Computed values

SrNbO₃ (P4/mbm, no. 127) (+0.8% [001] uniaxial strain) was studied in optB88-vdW, where its average DOS within approximately ±0.2 eV of the Fermi level equals 0.252 states/eV per atom.

Within DFT (PBE), a sheet of VSSe is found to have a mean nearest-neighbor separation of 2.386 angstrom, a vertical distance between the top and bottom atoms of 3.179 angstrom, a lattice parameter a of 3.257 angstrom, a lattice parameter b of 5.672 angstrom and a mean bond length between the V site and its 6 nearest neighbours of 2.424 angstrom.

orthorhombic LaScO3 (Pnma) (+3% uniaxial strain along [100]) was studied in DFT (PBEsol), where its lattice parameter a equals 5.937 angstrom, its lattice parameter b equals 7.979 angstrom, its unit cell dimension c equals 5.584 angstrom, its ρ_calc equals 5.822 g/cm³, its mean nearest-neighbor separation equals 2.147 angstrom and its min. O–1NN distance equals 2.085 angstrom. Experiment gives LaScO3 (Pnma) a = 5.791, b = 8.095, c = 5.68 Å (diffraction, on the paper's own axes). Experiment gives unstrained LaScO3 (perovskite, Pnma) a density of 5.786 g/cm³ (from unit-cell volume).

Within PBE+D3(BJ), InGaAlP₃ (Cm, no. 8) (+1% [010] uniaxial strain) is found to have a CBM effective mass of 0.38 m0.

Ba₄CaO₅ (I4/mmm, no. 139) was studied in DFT (PBE), where its volume equals 20.8 Å3/atom.

Zr₃Si₃N₈ (R3, no. 146) was studied in DFT (PBEsol), where its lattice parameter a equals 9.186 angstrom, its unit cell dimension c equals 6.701 angstrom, its ρ_calc equals 4.781 g/cm³ and its mean nearest-neighbor separation equals 1.810 angstrom.

Within DFT (PBE), In3AlN4 (Pm) (on the lattice of Ga3AlN4) is found to have a CBM effective mass of 0.16 m0.

shandite-type Ni3Sn2S2 (R-3m) (at 15 GPa) was studied in DFT-LDA, where its calculated Eg equals 0.00 eV. In the lab, Ni3Sn2S2 (R-3m) at ambient pressure shows a band gap of 0 eV (metallic, no gap).